Computed values

Crystal	Symmetry	Case	measured	Method	Remark	Result
titanite-type CaGe$_{2}$O$_{5}$	#15	under biaxial strain of +1.2% in the (100) plane	-	r2SCAN	doubtful	harmonic mean of the directional hole effective masses 2.786 m_0
Li$_{2}$BeSiTe$_{4}$	#121	-	-	MACE-MPA-0 (machine-learned potential)	without LO-TO splitting	highest Γ-point phonon frequency 430 cm-1
Mn2AlB2 MAB phase	Cmmm	-	ordered moment 0.71 μB (for Mn, 1.6 K, neutron powder diffraction)	r2SCAN+rVV10	-	N(E) within ~0.2 eV of E$_{F}$ 0.320 states/eV per atom; spin polarization near the Fermi level 65.09 %; maximum site-projected spin moment 0.533 Bohr magnetons
TiSc$_{2}$O$_{5}$	#63	under biaxial strain of +1.6% in the (001) plane	-	MACE-MPA-0 (machine-learned potential)	-	strain-induced change in total energy 6.418 meV/atom; half-trace of the in-plane stress tensor (compression negative) 4.881 GPa
HfZr2CoNi2Al3	Amm2	-1% biaxial strain in the (001) plane	-	HSE06	-	atomic volume 15.4 A^3/atom
SO$_{2}$	#41	[010] axis strained uniaxially by -2%	-	B1WC	-	calculated bandgap energy 4.38 eV
Al$_{3}$Cu$_{3}$Ni$_{3}$NbTi$_{2}$	#44	at p = 15 GPa	-	PBEsol	-	N(E) within ~0.4 eV of E$_{F}$ 0.351 states/eV per atom
MgTaAu6	P4/mmm	+2.4% biaxial strain in the (100) plane	-	r2SCAN	-	c 8.586 Å; density ρ 16.26 g/cc; mean NN distance 2.874 Å; minimum first-shell distance around Au 2.874 Å; longest center-to-vertex distance in the Au coordination polyhedron 3.038 Å; strain perpendicular to the (100) plane -3.837 %
Ti$_{2}$GaCuSe$_{6}$	#146	-	-	MACE-MPA-0 (machine-learned potential)	-	frequency of the lowest Γ-point optical mode (negative values denote imaginary frequencies) 28.15 cm-1
AlCuAgMn	#216	under biaxial strain of -2% in the (001) plane	-	mBEEF	-	N(E) within ~0.2 eV of E$_{F}$ 0.344 states/eV per atom; average Fermi velocity 7.995 10⁵ m/s; spin polarization near the Fermi level -24.54 %; maximum site-projected spin moment 3.965 Bohr magnetons
MnK$_{2}$GeF$_{6}$	#148	under biaxial strain of +1% in the (0001) plane	-	HSE06	-	atomic volume 16.0 A^3/atom
Al$_{2}$BiLaO$_{6}$	#164	-	-	RPA@r2SCAN	-	E$_{f}$ -2.72 eV atom⁻¹
La$_{4}$SbAs$_{2}$Te	#10	-	-	HSE12	-	atomic volume 31.7 A^3/atom
SnHgCu$_{2}$Te$_{4}$	#121	under biaxial strain of +3% in the (100) plane	-	r2SCAN	-	strain-induced change in total energy 8.839 meV/atom; half-trace of the in-plane stress tensor (compression negative) 1.551 GPa
CoFeSi	#156	under biaxial strain of +1% in the (11-20) plane	-	PET-OMat-S (machine-learned potential)	-	strain-induced change in total energy 2.321 meV/atom; half-trace of the in-plane stress tensor (compression negative) 3.336 GPa
Y6WO12	R-3	-	-	HSE06+BSE	-	binding energy of the first direct exciton 1.110 eV; E$_{X}$ (lowest bright state) 4.064 eV; real part of the complex refractive index at 589 nm with excitonic effects 2.161